When the (010) facet of PdSeS (space group #14) (d_slab = 5.7 Å) is calculated with HSE06, the electron affinity is 4.51 eV. We ran HSE06 on the (11-20) facet of ordered CdS0.5Se0.5 (space group #156) (d_slab = 8.4 Å) and found that its electron affinity is 3.86 eV. We ran HSE06@PBE on the (110) facet of chalcopyrite magnesium silicon nitride (d_slab = 9.8 Å) and found that its electron affinity is 2.32 eV. We ran AM05 on the (001) facet of ordered Hf0.25Zr0.75O2 (space group #71) (d_slab = 6.9 Å) and found that its electron affinity is 3.61 eV. We ran PBEsol on a slab cut parallel to the (001) plane of indium monoiodide (thickness ≈ 12 Å, K substituted for the outermost In) and found that its electron affinity is 2.39 eV. We ran HSE06 on a two-dimensional structure of ordered Sn0.75Ge0.25O (remark: doubtful) and found that its electron affinity is 2.76 eV. When the (100) facet of PbSn4Se5 (space group #139) (d_slab = 4.2 Å) is calculated with r2SCAN+rVV10, the electron affinity is 3.54 eV. When the (001) facet of β-InGaO3 (d_slab = 17.7 Å) is calculated with PBE, the electron affinity is 5.93 eV. We ran PBE on the (010) facet of ordered Ga0.6Al0.4P (space group #8) (d_slab = 3.8 Å) and found that its electron affinity is 3.76 eV. When the (11-20) facet of CuPt-ordered In0.5Ga0.5As (d_slab = 8.4 Å) is calculated with r2SCAN, the electron affinity is 3.96 eV. When the (110) facet of 3C-gallium monophosphide (d_slab = 7.7 Å) is calculated with PBE+D3(BJ), the electron affinity is 4.05 eV. Measurements on the (110) surface of GaP (F-43m) find an electron affinity of 3.74 eV ((110) face, photoemission ionisation energy less the band gap). When the (110) facet of roquesite (copper indium disulfide) (d_slab = 7.8 Å) is calculated with LDA, the electron affinity is 4.52 eV. Experiment gives CuInS2 (chalcopyrite, I-42d) an electron affinity of 4.04 eV.